Computed values

PBE gives MoP (space group P-6m2) (+0.8% uniaxial strain along [11-20]) a length of lattice vector c of 3.189 Å, a D_calc of 7.221 g/cc, an average distance from each atom to its closest neighbor of 2.460 Å, a min. P–1NN distance of 2.460 Å, a longest P–X distance (X = first-shell neighbor) of 2.464 Å and an average strain perpendicular to the loading direction of -0.194 %. As measured, unstrained MoP (P-6m2) has a = 3.22, c = 3.19 Å. As measured, unstrained MoP (hexagonal, P-6m2) has a density of 7.34 g/cm³ (298 K). PBEsol predicts that BiRuO3 (bismuth ruthenium oxide) (space group R3c) ((11-20) plane strained biaxially by +2%) has a length of lattice vector c of 12.66 Å, a D_calc of 9.924 g/cc, an average distance from each atom to its closest neighbor of 2.096 Å, a min. Bi–1NN distance of 2.335 Å, a longest Bi–X distance (X = first-shell neighbor) of 2.462 Å and an ε⊥ (normal to the (11-20) plane) of -2.228 %.